NbSi (space group Cmcm) was studied in HSE06 (remark: doubtful: it includes the strain energy of another functional's geometry), where its formation energy equals -0.66 eV/atom.
Within SevenNet-0 (machine-learned potential), TiPtAu2 (space group Cmcm) (remark: doubtful: it relaxed to a cell whose proportions differ from the given one's by over 8%) is found to have a lowest optical phonon at the zone centre (negative if imaginary) of 18.09 cm⁻¹.
Within HSE06, AgGa2LiS4 (space group I-42m) is found to have a theoretical band gap of 2.63 eV.
Sn4CGe3 (space group P3m1) was studied in PBEsol, where its formation energy equals 0.43 eV/atom.
O3W (space group P-42_1m) was studied in r2SCAN+rVV10 (remark: doubtful: the cells may differ in a second way, such as a distortion that only some of them made, so their differences needn't come from the stated change), where its theoretical band gap equals 1.63 eV. When O3W (P21/c) is measured, the band gap is 2.6 eV (n-type).
4Hb-S2Ta (biaxial ε_∥ = -2.25%, (11-20) plane) was studied in HSE06+D3(BJ), where its lowest optical phonon at the zone centre (negative if imaginary) equals 31.13 cm⁻¹.
S3Sc2 (space group R-3c) (biaxial ε_∥ = +0.8%, (11-20) plane) was studied in LDA, where its energy relative to the unstrained cell equals 1.000 meV/atom and its mean in-plane stress, positive in tension equals 0.991 GPa.
Within r2SCAN, MnCo5Pt2 (space group I4/mmm) is found to have a lowest optical phonon at the zone centre (negative if imaginary) of 79.98 cm⁻¹.
Within HSE06, Bi2InO8Tl (space group C2/m) is found to have a volume of 16.1 Å³/atom.
BiLi3 (space group Immm) was studied in LDA, where its volume equals 17.6 Å³/atom.
La2P2PdPt (space group P-6m2) (ε_biax = +2% in the (0001) plane, all other strains zero) was studied in r2SCAN, where its mean distance to the nearest neighbour equals 2.741 Å, its shortest distance from Pt to its first shell of neighbours equals 2.502 Å and its longest distance from Pt to its first shell of neighbours equals 2.502 Å.
MoN2NbTi2 (space group P4mm) was studied in r2SCAN, where its density of states within about 0.4 eV of the Fermi level equals 0.504 states/eV per atom and its highest zone-centre vibration of the computed cell equals 667.5 cm⁻¹.
Mg3SOSe (space group Cc) was studied in SevenNet-l3i5 (machine-learned potential), where its highest zone-centre vibration of the computed cell equals 470.0 cm⁻¹ and its energy of mixing from Mg3S2Se and Mg3O2Se in the Cc structure equals 40.28 meV/atom.
Within r2SCAN, Au5Ti (space group P-62m) is found to have a volume of 17.1 Å³/atom.
Within LDA, Au3AsSe4 (space group P-43m) (on the lattice of Ag3AsSe4) is found to have a theoretical band gap of 0.00 eV.
Hf2S3Se3Ti (space group P1) was studied in HSE03, where its hole mass (harmonic mean over directions) equals 0.294 m_e.
Within AM05, MgCdZnS3 (space group P1) is found to have a mean electron effective mass of 0.20 m_e.
CS2 (space group Cmce) was studied in GLLB-SC, where its theoretical band gap equals 5.18 eV.
Within LDA, SiZr2 (space group I4/mcm) (lattice fixed to that of Zr2Ge) is found to have a density of states within about 0.2 eV of the Fermi level of 0.558 states/eV per atom.
Within PBEsol, Mg2HfTiAg8 (space group Immm) is found to have a longitudinal speed of sound in a polycrystal of 4.084 km/s, a transverse speed of sound in a polycrystal of 1.834 km/s and an elastic Debye temperature of 238.9 K.
Within LDA, Br4Cs2F2Se (space group I4/mmm) is found to have a formation energy of -1.65 eV/atom.
Within PET-OMAD-S (machine-learned potential), AlN2Sc (space group P2/m) is found to have a bulk modulus of 220 GPa.
Within AM05, O6Ta2Zn (space group Imm2) is found to have a formation energy of -2.52 eV/atom.
Within CHGNet 0.3.0 (machine-learned potential), Cr3Ge (space group Pm-3n) (biaxial ε_∥ = -1.5%, (111) plane) is found to have a volume of 12.0 Å³/atom.
Within vdW-DF2, PRhSe (space group P2_13) is found to have a lowest optical phonon at the zone centre (negative if imaginary) of 129.4 cm⁻¹.
Cd4Zn2S3Se3 (space group P3m1) was studied in Stillinger-Weber (force field), where its volume equals 24.5 Å³/atom.
InAlP2 (space group R3m) (+1% biaxial strain in the (11-20) plane) was studied in GFN1-xTB (tight binding), where its volume equals 24.2 Å³/atom.
Within r2SCAN+rVV10, AlNi2 (space group Cmc2_1) (external pressure of 5 GPa) is found to have a density of states within about 0.2 eV of the Fermi level of 0.695 states/eV per atom.
Within r2SCAN, Ca2S3TeTh (space group Amm2) is found to have a mean electron effective mass of 0.54 m_e.
Cl (space group Cmce) was studied in BLYP+D3 (remark: without LO-TO splitting), where its highest zone-center phonon frequency equals 437 cm-1. Experimentally, Cl (Cmce) has a highest zone-centre phonon of 540 cm⁻¹ (15 K, Raman spectroscopy).
B2CrV (space group Amm2) (external pressure of 5 GPa) was studied in r2SCAN (remark: without LO-TO splitting), where its highest zone-center phonon frequency equals 826 cm-1.
TiCuB (space group Cmcm) was studied in LDA, where its formation energy equals -0.65 eV/atom.